Simulation summary

Calculations on Ga$_{2}$Rh$_{2}$Sr (Fddd, No. 70) with DFT (PBEsol) yield a crystallographic density D$_{x}$ of 7.23 g/cm³, a signed distance to the hull of all other phases (positive above) of -12 meV/atom and a DOS(E$_{F}$) of 0.05 per eV per atom.
Calculations on Br$_{48}$Er$_{7}$LaNa$_{24}$ (P$\bar{1}$, No. 2) with r²SCAN+rVV10 yield a rigidity modulus of 10 GPa and a tensile modulus of 26 GPa.
Calculations on Zn$_{\mathrm{i}}$ in La$_{2}$O$_{4}$ (C2/m, No. 12) with r²SCAN, against HSE06's band edges yield a depth of the donor charge transition level from the CBM of 3.90 eV, an acceptor transition level relative to the valence band maximum of 1.82 eV and a depth of the deepest CTL from the closest band edge of 1.82 eV.
Calculations on BaP$_{2}$Pd$_{4}$ (P4$_{2}$/mnm, No. 136) with r2SCAN meta-GGA yield a formation energy from the elements of -0.71 eV per atom.
With HSE06 hybrid DFT, we obtain for monoclinic lithium stannate a magnetization M of 0.00 Bohr magnetons per atom.
With HSE06 hybrid DFT, we obtain for zinc aluminum selenide (ZnAl$_{2}$Se$_{4}$) (I$\bar{4}$, No. 82) a calculated E$_{g}$ (direct) of 3.30 eV and a calculated band-gap energy (incl. SOC) of 3.17 eV. Experimentally, it has a band gap of 3.68 eV (single crystal, 10 K, direct, from A exciton series limit, E||c, excitonic reflection spectra) and a band gap of 3.52 eV (13 K, optical energy gap).
With r2SCAN meta-GGA, we obtain for Mg$_{4}$S$_{5}$Zn (I$\bar{4}$m2, No. 119) a magnetization M of 0.00 Bohr magnetons per atom.
With evGW0, we obtain for LiAlS2 (I-42d) a calculated bandgap energy of 5.82 eV.
With r²SCAN+rVV10, we obtain for the (1 0 1) surface of Bi$_{2}$GaIn (I$\bar{4}$2d, No. 122) a specific surface energy of 0.54 J m-2.
With r²SCAN+rVV10, we obtain for Ni$_{4}$Pt$_{5}$ (I4/mmm, No. 139) a V/N of 13.2 Å^3/atom.
Calculations on Li$_{7}$NbO$_{6}$ (R3, No. 146) with DD-r²SCANH with spin-orbit coupling yield a calculated bandgap energy of 6.85 eV.
Calculations on Ca$_{7}$O$_{32}$ZnZr$_{12}$ (Cm, No. 8) with r2SCAN meta-GGA yield a rigidity modulus of 44 GPa and a tensile modulus of 116 GPa.
Calculations on PbSe$_{36}$W$_{17}$ (P$\bar{6}$m2, No. 187) with HSE06 hybrid DFT yield a calculated bandgap energy of 0.59 eV.
With HSE06 hybrid DFT, we obtain for In2S3 (P61) a formation energy from the elements of -0.67 eV per atom. As measured, In2S3 (I41/amd) has a formation enthalpy of -355.8 kJ/mol (298 K).
Calculations on BiLi$_{5}$Sn$_{2}$ (I4/mmm, No. 139) with r²SCAN+rVV10 yield a V/N of 19.7 Å^3/atom.
With r2SCAN meta-GGA, we obtain for V$_{\mathrm{N}}^{0}$ in Al$_{2}$Ca$_{4}$N (I4$_{1}$/amd, No. 141) (N-rich) a formation energy of 3.20 eV.
Calculations on the (0 1 0) surface of AlCuSTe (Cc, No. 9) with r²SCAN+rVV10 yield a depth of the conduction band minimum below the vacuum level in semilocal DFT of 3.56 eV and an ionization potential (semilocal DFT) of 5.38 eV.
With an optimally tuned hybrid (PBE-based), we obtain for BiS$_{6}$Y$_{3}$ (P2$_{1}$/m, No. 11) a tuned short-range exact-exchange admixture of 27.4 % and a spread of the Wannier function used for tuning of 2.44 Å².
Calculations on As$_{7}$CuIn$_{24}$Te$_{24}$ (P1, No. 1) with r²SCAN+rVV10 yield a compression modulus of 32 GPa.
Calculations on the (1 1 1) surface of hafnia (HfO$_{2}$) (Pbcn, No. 60) with r2SCAN meta-GGA yield an ionization potential of 7.00 eV.
With PBE0, we obtain for Al$_{8}$FeO$_{28}$Si$_{7}$ (P1, No. 1) a formation energy from the elements of -2.88 eV per atom.
With r2SCAN meta-GGA, we obtain for FeGa$_{8}$Sc$_{2}$ (P4/mmm, No. 123) a formation energy from the elements of -0.41 eV per atom.
With r2SCAN meta-GGA, we obtain for the (11-21) surface of Ta2N (P-31m) (another cut) a specific surface energy of 2.47 J m-2.
With r2SCAN meta-GGA, we obtain for the (211) surface of Cu2HfIn (Fm-3m) a work function φ of 3.98 eV.